{"formula": "GaAl2N3", "sg": "Imm2", "xc": "HSE06", "calculated direct band gap [eV]": 4.611, "observed": "GaAl2N3 (alloy, P63mc): band gap 4.87 eV (film, optical transmittance and reflectance)"}
{"formula": "CsNa2As", "sg": "Fm-3m", "xc": "LDA+SOC", "remark": "doubtful: it includes the strain energy of another functional's geometry", "formation energy [eV per atom]": -0.3}